Simulation summary

compound; space group; system; theory; remark; result; experiment
InBP2; R3m, no. 160; (11-20) surface plane, 7.3 Å thick layer; r2SCAN+rVV10; -; calculated minimum direct band gap 1.020 eV; -
NiCoFe; P3m1, no. 156; -; EAM (force field); -; "Voigt–Reuss–Hill shear modulus 55.33 GPa; Hill Young's modulus EH 148.4 GPa; C11 273.1 GPa; C12 114.2 GPa; C13 82.23 GPa; C33 297.6 GPa"; "NiCoFe (alloy, Fm-3m): shear modulus = 65 GPa (isotropic average from single-crystal sound velocities); NiCoFe (Fm-3m): Young's modulus = 162 GPa (polycrystal)"
Zr2Pd12GeSi3; P-6, no. 174; -; r2SCAN meta-GGA; -; "theoretical density 9.862 g cm⁻³; mean NN distance 2.594 Å; unit-cell edge length a 7.268 Å; cell length c 5.949 Å; average bond length from Ge to its 9 closest atoms 2.714 Å; average bond length from Zr to its 9 closest atoms 2.733 Å"; -
ZrHfBa2O6; P4/mmm, no. 123; neutral Hf-on-Ba antisite, simulation box of 30 atoms; DFT (PBEsol); doubtful: the moment doesn't fit the electron count, so bands are partly filled on this k-mesh; "calculated maximum bandgap in the neighbourhood of the Fermi energy 2.529 eV; calculated occupied-unoccupied gap 0.000 eV"; -
In2BAs3; P3m1, no. 156; (11-20) surface plane, 8.0 Å thick layer; PBEsol+D3; -; ionization potential (IP) 4.76 eV; -
B2 CuY; -; (110) surface plane, 7.3 Å thick layer; r2SCAN meta-GGA; -; γ_surf 1.22 J m⁻²; -
Si2CGe; Pmm2, no. 25; neutral Si vacancy (next to 2 C), simulation box of 32 atoms; r2SCAN meta-GGA; -; DOS within ~0.4 eV of EF 0.171 states/eV per atom; -
barium monotelluride (BaTe); -; thin (110)-oriented layer, about 10 Å thick, with calcium in place of the outermost barium; DFT-LDA; -; EA 3.36 eV; -
dhcp aluminium; -; (0001) surface plane, 16.5 Å thick layer; DFT (PBEsol); -; work function φ 4.16 eV; Al (phase not stated): work function = 4.3 eV (typical value, very clean surface)
beta-gallium sesquioxide; -; (100) surface plane, 6.0 Å thick layer; RPBE; -; EA 4.74 eV; electron affinity = 4 eV (single crystal, (100) face, photoemission spectroscopy)
Mo2SSe3; P2/m, no. 10; two-dimensional (2D) nanosheet, 1L nanosheet; HSE06@PBE; -; calculated minimum direct band gap 2.137 eV; -
In5IrLa; P4/mmm, no. 123; neutral Ir-on-In antisite (12-fold site), pure-element reservoirs, 28-atom supercell; PET-MAD-S 1.6 (machine-learned potential); -; energy of formation 0.93 eV; -
Bi2Sb2S3Te3; Cm, no. 8; -; PBE+D3(BJ); -; "unit-cell edge length a 7.167 Å; unit-cell parameter b 4.136 Å; cell length c 19.24 Å; theoretical density 6.694 g cm⁻³; mean NN distance 2.860 Å; average bond length from Te to its 3 closest atoms 3.085 Å"; -
Cd6S5Se; P-3m1, no. 164; P atom occupying a S lattice site (site 2 of 3), 1-in-15 replacement; PBE+D3; doubtful; DOS within ~0.4 eV of EF 0.182 states/eV per atom; -
SnGe; R-3m, no. 166; (0001) surface plane, 14.1 Å thick hydrogen-passivated film; rVV10; -; work function φ 4.63 eV; -
BiSbSeTe2; P2_1/m, no. 11; two-dimensional (2D) nanosheet, 2-layer; PBEsol+D3(BJ); -; EA 4.57 eV; -
Ti2CaSrO6; I-42m, no. 121; (100) surface plane, 10.8 Å thick layer; DFT (PBE); -; EA 3.60 eV; -
MnP-type chromium monoarsenide; -; (010) surface plane, 7.2 Å thick layer; DFT (PBE); -; "DOS within ~0.4 eV of EF 0.669 states/eV per atom; spin polarisation near the Fermi level 42.15 %; maximum site-projected spin moment 2.736 Bohr magnetons"; -
gamma-CuTi-type AgTi; -; (110) surface plane, 6.1 Å thick layer; r2SCAN meta-GGA; -; work function φ 4.07 eV; -
kyawthuite (BiSbO4); C2/c; neutral Bi-on-Sb antisite, 36-atom cell, from the pure elements; r2SCAN meta-GGA; -; energy of formation 2.82 eV; -
Mn3Sn; P63/mmc; (0001) surface, 6.4 Å film; DFT (PBEsol); -; "DOS within ~0.2 eV of EF 1.319 states/eV per atom; spin polarisation near the Fermi level -2.15 %; maximum site-projected spin moment 2.267 Bohr magnetons"; -
AlMn3; Fm-3m, no. 225; -; DFT-LDA; "not the ground state; doubtful: the run may have ended in a false, metastable or unconverged electronic or spin state"; "DOS within ~0.2 eV of EF 1.540 states/eV per atom; average electron speed at the Fermi level 1.727 10⁵ m/s; spin polarisation near the Fermi level 24.46 %; maximum site-projected spin moment 0.623 Bohr magnetons"; -
ReSTe; F-43m, no. 216; -; DFT (PBE); doubtful: it includes the strain energy of another functional's geometry; ΔEf -0.37 eV atom⁻¹; -
alpha-cristobalite silicon(IV) oxide; -; (100) surface plane, 12.6 Å thick layer; r2SCAN meta-GGA; -; ionization potential (IP) 7.02 eV; SiO2 (amorphous): ionisation energy = 9.4 eV
CaCdGeP2; P63mc; Al substituting for Cd, 1 in 6; DFT (PBEsol); -; ΔE_sub -1.09 eV; -
C49 TiSi2; Cmcm; (001) surface, 10.7 Å film; DFT (PBE); -; DOS within ~0.2 eV of EF 0.318 states/eV per atom; -
Y2C2IBr; -; Te atom occupying a Br lattice site in a sheet, 1-in-4 replacement; DFT (PBE); -; DOS within ~0.4 eV of EF 0.256 states/eV per atom; -
Ga2In2Sb3P; Fmm2, no. 42; -; DFT (PBE); doubtful: it includes the strain energy of another functional's geometry; mixing enthalpy with respect to P-4m2 InGaSb2 and P-4m2 InGaP2 24.05 meV atom⁻¹; -
Zr3Hf; P-6m2, no. 187; (11-20) surface plane, 4.8 Å thick layer; RPBE; -; work function φ 3.13 eV; -
gallium monophosphide (GaP); R-3m, no. 166; (0001) surface plane, 19.3 Å thick layer; PBE+D3; -; work function φ 4.57 eV; GaP (F-43m): work function = 4.8 eV
Zr2CN; P4/mmm; S substituting for N, 1 in 8; DFT (PBEsol); -; DOS within ~0.4 eV of EF 0.257 states/eV per atom; -
GeSi5P2N6; Pm, no. 6; -; DFT (PBE); -; DOS within ~0.4 eV of EF 0.197 states/eV per atom; -